Simulation summary

formula	symmetry	case	method	result	observed
orthorhombic Y3BiTe2	Immm, orthorhombic	-	the Boltzmann equation for a metal (on r2SCAN's electron-phonon coupling, with PBEsol's spin-orbit correction)	electronic mean free path ℓ at room temperature from r²SCAN, with any spin–orbit coupling correction included 4.9 nm; phonon contribution to the electrical resistivity at room temperature at the r2SCAN level, with any spin-orbit coupling (SOC) correction included 36.05 μΩ-cm; r2SCAN square-wire resistivity ρ (w = 8 nm, T = 300 K, any SOC correction included) 46.4 μΩ-cm; τ_Drude (300 K, r2SCAN, SOC-corrected where applicable) 6.4 fs; electrical resistivity anisotropy ratio (max/min) 1.11; e-ph-limited resistivity at room temperature, minimised over current direction 34.47 μΩ-cm	-
tetragonal ordered Ba0.5Ca0.5Sn3	P4/mmm, tetragonal	-	LDA	calculated Eg 0.00 eV	-
Pb4Lu2O7	Iba2	-	G0W0 with the Bethe-Salpeter equation (from r2SCAN)	calculated Eg^opt (G0W0+BSE) 3.55 eV; lowest zero-momentum exciton energy EX (G0W0/BSE) 3.61 eV; calculated binding energy of the exciton associated with the optical gap 0.32 eV	-
NbFeSb	F-43m	-	Boltzmann equation in r2SCAN	r2SCAN BTE coherent share of κ_lat at room temperature 0.00 %; highest-to-lowest directional ratio of lattice thermal conductivity κl at room temperature obtained by solving the BTE with r2SCAN force constants 1.00; lattice thermal conductivity along the least conductive direction at room temperature (BTE, r2SCAN) 30.50 W/(m·K); mean ratio of phonon line width to phonon frequency at room temperature (DFT-BTE, r2SCAN) 0.50 %; r2SCAN direction-averaged lattice thermal conductivity κL at room temperature 30.5 W/(m·K)	thermal conductivity 17.3 W/(m K) (polycrystal, 99% dense, 295 K, less the electrons' part, laser flash)
LiSi3As3	C2/m	temperature: 300	r2SCAN+rVV10	r2SCAN BTE lattice thermal conductivity along c at room temperature 5.33 W/(m·K)	-
triclinic CeBi6O12	P1, triclinic	-	r2SCANh	ΔHf -1.54 eV atom⁻¹	-
trigonal Sr2LaO3	P-3m1, trigonal	-	r2SCAN+rVV10	ΔHf -3.03 eV atom⁻¹	-
HgBeTe2	I-42d	temperature: 300	Boltzmann equation in r2SCAN+rVV10	isotropically averaged lattice contribution to the thermal conductivity at room temperature (vdW-corrected r2SCAN) 1.72 W/(m·K); lattice thermal conductivity along the least conductive direction at room temperature (BTE, r2SCAN) 1.60 W/(m·K); highest-to-lowest directional ratio of lattice thermal conductivity κl at room temperature obtained by solving the BTE with r2SCAN force constants 1.11; mean ratio of phonon line width to phonon frequency at room temperature (DFT-BTE, r2SCAN) 2.40 %; r2SCAN BTE coherent share of κ_lat at room temperature 5.00 %	-
MgNb2Ni3Sb4	I-42d	-	r²SCAN	mean atomic volume 18.0 Å^3/atom	-
Mg2TiTaO6	P1	-	r2SCAN+U	ρ 5.73 g/cc; formation energy with respect to competing phases 30 meV per atom	-
cubic WFeSn	F-43m, cubic	-	r²SCAN	shear modulus 84 GPa; Young's modulus of elasticity 223 GPa	-
chalcopyrite MgSiP2	-	-	r2SCAN+rVV10	ρ 2.29 g/cc; formation energy with respect to competing phases -78 meV per atom; cohesive energy of the solid 3.95 eV atom⁻¹	density 2.29 g/cm³ (chalcopyrite, from lattice constants)
Ti2CN	I41/amd	-	r²SCAN	ΔHf -1.51 eV atom⁻¹	-
rhombohedral CuS2	R3m, rhombohedral	-	r²SCAN	current spin polarisation (positive for majority spin) 0.00 %; lowest intraband plasma frequency over all polarization directions 3.67 eV; largest plasma energy ħω_p along any direction 4.13 eV; ρλ figure of merit 15.5 10⁻¹⁶ Ω m²; minimum ρλ over the transport axes 14.7 10⁻¹⁶ Ω m²; resistivity scaling figure of merit ρ0 × λ (worst axis) 17.3 10⁻¹⁶ Ω m²	-
orthorhombic Na2NiTiO4	Pbcm, orthorhombic	-	r2SCAN+U	ΔHf -2.30 eV atom⁻¹	-
tetragonal ordered Mg0.5Hg0.5Se	I-42d, tetragonal	temperature: 300	HSE06	c-axis κl at room temperature obtained by solving the BTE at the HSE06 level 1.32 W/(m·K)	-
cubic SrLaAlTiO6	F-43m, cubic	(110) surface plane	r²SCAN	surface formation energy 1.47 J m-2	-
Cd2SbI	I-42d	-	G0W0@r2SCAN (with r2SCAN's spin-orbit coupling added)	calculated minimum direct band gap (G0W0+SOC) 1.39 eV; calculated difference between the direct and fundamental band gaps (G0W0+SOC) 0.00 eV	-
hexagonal ordered In0.875Ga0.125Se	P63mc, hexagonal	-	r²SCAN	magnetization M 0.00 Bohr magnetons per atom	-
tetragonal Ir3ZnGa4	P-4n2, tetragonal	(113) surface plane	r²SCAN	surface formation energy 1.58 J m-2	-
scheelite-type SrMoO4	-	-	r²SCAN	highest Γ-point phonon frequency without LO–TO splitting 902 cm^-1; phonon frequency ω of the strongest Raman-active mode with 700 < ω < 1400 cm⁻¹ 902 cm^-1; Raman scattering efficiency of the strongest peak in the 700–1400 cm⁻¹ range 305.9 10⁻⁹ per cm and steradian; area of the most intense Raman band in the 700–1400 cm⁻¹ range as a percentage of the full-spectrum area 36 %; total Raman scattering efficiency in the 700–1400 cm⁻¹ range (excluding LO modes) 392.3 10⁻⁹ per cm and steradian	highest zone-centre phonon 887 cm⁻¹ (powder, Raman)
trigonal CaMg2AsP	P3m1, trigonal	-	a fit to the RPA's screening (on r2SCAN's bands)	inverse screening length μ 1.18 Å⁻¹	-
tetragonal MgTiTeO6	P42nm, tetragonal	-	r2SCAN+U, quasi-harmonic to first order	directionally averaged coefficient of linear thermal expansion αL at room temperature from r2SCAN+U 5.4 ×10⁻⁶ K⁻¹; average linear CTE (300–1000 K, r2SCAN+U) 7.1 ×10⁻⁶ K⁻¹; mode-averaged Gruneisen parameter ⟨γ⟩ at room temperature calculated with r²SCAN+U 1.05; αK_T at room temperature from r²SCAN+U 2.88 MPa/K	-
CsCl-type RuSi	Pm-3m	-	r²SCAN	shear modulus 122 GPa; Young's modulus of elasticity 321 GPa	-
Zn2TaN3	Cmc21	-	HSE06	ΔHf -0.58 eV atom⁻¹	-
hexagonal LiBeP	P63mc, hexagonal	-	r2SCAN+rVV10	K0 84 GPa	-
hexagonal Li2PtAl3O6	P63/mmc, hexagonal	-	r²SCAN	energy width ΔE of the transparent range above the lowest plasmon resonance 0.00 eV; energy width of the hyperbolic regime 1.17 eV; C* (CIE L*C*h) 8; CIELAB L* 42; a* value 1; CIELAB b* -8	-
Mg3CdTe4	Pmn21	-	HSE06	magnetization M 0.00 Bohr magnetons per atom	-
2H-SnS2	-	carriers: electrons, per-atom: 0.1	r²SCAN	Tc at 0.1 e/atom electron doping (r2SCAN) 18.9 K; anisotropic Tc at a doping of 0.1 electrons per atom (r2SCAN) 19.2 K; r2SCAN λep at 0.1 e⁻/atom doping 1.16; logarithmic average phonon frequency ω_log at a doping of 0.1 electrons per atom in r2SCAN 17.5 meV	-
r-BN	R3m, rhombohedral	-	r2SCAN+D4	mean atomic volume 8.9 Å^3/atom	BN (F-43m): volume 5.91 Å³/atom (diffraction)
monoclinic InVO4	C2/m, monoclinic	-	r²SCAN	K0 131 GPa	InVO4 (Cmcm): bulk modulus 69 GPa (powder, synchrotron X-ray diffraction in a diamond-anvil cell)
rhombohedral CoRh3O6	R3, rhombohedral	-	HSE06	calculated Eg 2.46 eV	-